r2SCAN+rVV10 with HSE06 band edges run on Ca2ZnN2(001) [I4/mmm] on top of SnO2(100) [P42/mnm] finished: valence offset (film less substrate) = 3.24 eV, conduction offset (film less substrate) = 1.99 eV
r2SCAN+rVV10 with HSE06 band edges run on ScSe(100) [Fm-3m] on a BaSiN2(010) [Cmce] substrate (remark: this method failed a lab check: a barrier's change between two metals on one substrate) finished: electron barrier = 3.66 eV, hole barrier = 0.481 eV
r2SCAN+rVV10 with HSE06 band edges run on Ibam V6Si5(010) on R-3c RhF3(10-14) (remark: this method failed a lab check: a barrier's change between two metals on one substrate) finished: electron barrier = 1.79 eV, hole barrier = 1.41 eV
r2SCAN+rVV10 run on TaNi2(112) [I4/mmm]/Ru(0001) [P63/mmc], coincidence cell 3 finished: work of separation = 4.99 J/m², shortest distance across = 2.36 Å, contact potential = -0.605 eV
r2SCAN+rVV10 run on HfSiS(001) [P4/nmm]/Au(111) [Fm-3m], coincidence cell 2 finished: work of separation = 0.863 J/m², shortest distance across = 2.50 Å, contact potential = -0.402 eV
a dielectric-dependent hybrid + spin-orbit coupling run on BiAlO3–LaAlO3 heterointerface, (001) orientation, at the in-plane lattice constant of NdGaO3 finished: hole barrier from the first layer into the second = 0.524 eV, computed first layer's gap = 2.88 eV, computed second layer's gap = 5.44 eV
r²SCAN run on TiW4 (space group C2/m) finished: energy of formation = -0.1 eV per atom
r2SCAN with HSE06 band edges run on NiSi2 in contact with CdTe(110) (remark: this method failed a lab check: a barrier's change between two contacts on one III–V crystal; this method failed a lab check: a barrier's change between two nitrides or other such compounds on Si or Ge) finished: electron barrier = 0.369 eV, hole barrier = 0.875 eV
r²SCAN run on HfNbAg (space group P4/nmm) finished: volume = 19 Å³ per atom
r2SCAN+rVV10 run on I41/amd Sn(110) on Pm-3m BaMoO3(100) finished: work of separation = 1.23 J/m², shortest distance across = 2.52 Å, contact potential = 1.33 eV
r2SCAN+rVV10 with HSE06 band edges run on SrSe(100) [Fm-3m] on top of ScNbO4(010) [P2/c] finished: valence offset (film less substrate) = 2.97 eV, conduction offset (film less substrate) = 0.769 eV
HSE06 run on ZnCN2 (space group I-42d) finished: computed band gap = 4.9 eV [expt.: band gap = 4.32 eV (indirect gap)]
r2SCAN+rVV10 run on LaSb(100) [Fm-3m]/BaSnF6(10-10) [R-3] finished: shortest distance across = 2.20 Å, interface dipole = -1.23 eV
r2SCAN+rVV10 run on RbTbS2(10-14) [R-3m]/CdS(110) [F-43m] finished: work of separation = 0.687 J/m², shortest distance across = 2.60 Å, interface dipole = -1.52 eV
r2SCAN+rVV10 with HSE06 band edges run on P63/mmc MoSe2(0001) on P63/mmc BN(0001), fit 2 finished: valence offset (film less substrate) = 1.47 eV, conduction offset (film less substrate) = -2.65 eV
r2SCAN+rVV10 run on Pm-3n Mo3Ge(100) on Fm-3m BaS(100) (remark: this method failed a lab check: work of separation) finished: work of separation = 1.21 J/m²
r2SCAN+rVV10 run on YNi2(110) [Fd-3m]/Ba2SnO4(001) [I4/mmm] (remark: this method failed a lab check: work of separation) finished: work of separation = 1.47 J/m²
r2SCAN+rVV10 run on Pmmn Cu3Sn(001) on P-1 HfZrO4(101) [baddeleyite (-101)] finished: shortest distance across = 1.99 Å, interface dipole = 0.507 eV
r2SCAN+rVV10 run on BeSiN2(100) [Pna21]/SnO2(101) [P42/mnm] finished: work of separation = 3.31 J/m², shortest distance across = 1.60 Å, interface dipole = -0.345 eV
HSE06 + spin-orbit coupling run on Al0.4375Ga0.5625As–AlAs heterointerface, (001) orientation, at the in-plane lattice constant of AlAs finished: electron barrier from the first layer into the second = -0.242 eV, hole barrier from the first layer into the second = 0.342 eV, computed first layer's gap = 1.89 eV, computed second layer's gap = 1.99 eV
r2SCAN+rVV10 with HSE06 band edges run on Tb(10-10) [P63/mmc] on a Pr2O3(100) [Ia-3] substrate (remark: this method failed a lab check: a barrier's change between two metals on one substrate; 4f levels left out) finished: electron barrier = 0.433 eV, hole barrier = 4.61 eV
r²SCAN run on CdBeS2 (space group #33) finished: density = 4.03 g/cm³, energy above competing phases = 31 meV/atom, cohesive energy = 3.68 eV/atom
r2SCAN+rVV10 with HSE06 band edges run on ML MoSe2 supported on PtTe (remark: this method failed a lab check: a barrier's change between two contacts, against spectra) finished: electron barrier = 1.01 eV, hole barrier = 0.791 eV
r2SCAN+rVV10 run on Pm-3m SrZrO3(110) on Fd-3m Ca2Ta2O7(110) finished: work of separation = 1.31 J/m², shortest distance across = 1.94 Å, interface dipole = 0.333 eV